Computed values

Bi2Sb2Se3Te3 (space group C2/m), atomically thin sheet, 2L / HSE06@PBE / ionization energy: 5.09 eV
ordered Zr0.75Ti0.25O2 (space group I-42m) / DFT (PBEsol) / a: 5.025 angstrom / unit-cell parameter c: 10.38 angstrom
Be3ZnO4 (space group Amm2) / DFT (PBE) / effective mass of electrons: 0.45 m0
rutile VO2 / DFT (PBEsol) (remark: doubtful) / a: 4.571 angstrom / unit-cell parameter c: 2.744 angstrom / ρ_calc: 4.804 g/cm3 / average nearest-neighbour interatomic distance: 1.897 angstrom / shortest interatomic distance: 1.897 angstrom; vs lab value: a = 4.55, c = 2.87 Å (rutile type), density 4.65 g/cm³ (tetragonal, theoretical density)
HfZrC2 (space group R-3m), (10-10) surface, 5.7 Å film / r2SCAN meta-GGA / vacuum work function: 3.95 eV
ordered Hf0.5Zr0.5(11-20) surface (space group P-6m2), t_film = 9.7 Å / DFT (PBE) / theoretical energy gap: 0.00 eV
Ti2NbCN2(001) surface (space group Immm), t_film = 13.7 Å / DFT (PBE) / vacuum work function: 3.08 eV
ordered Si2.25Ge0.75N4 (space group P1) / MACE-MPA-0 (machine-learned potential) / ΔE_f: -0.90 eV atom⁻¹
hawleyite (CdS), (110) facet, t_film = 4.2 Å / rSCAN / ionization energy: 6.33 eV; vs lab value: CdS (phase not stated): ionisation energy 6.7 eV (single crystal, (110) face, 1x1 surface)
GaP / revPBE / average volume per atom: 21.7 A^3/atom; vs lab value: volume 20.24 Å³/atom (diffraction)
CaAgAs(11-20) surface (space group P6_3/mmc), t_film = 6.6 Å / PBE+D3(BJ) / ionization energy: 4.13 eV
YLuSe2F2 (space group R-3m) / DFT (PBEsol) / theoretical direct band gap: 2.692 eV